tetragonal Ca6YSe8 (I4/mmm, no. 139), Ta_Ca, 1 of 12 replaced
functional: rev-vdW-DF2
density of states within about 0.4 eV of the Fermi level: 0.243 states/eV per atom

tetragonal ScNbO4 (I41/a, no. 88)
functional: r²SCAN
theoretical band gap: 3.8 eV
measured: ScNbO4 (P2/c): optical gap = 4.8 eV (from a fit with excitons, not a Tauc plot, at room temperature, by diffuse reflectance, on a powder)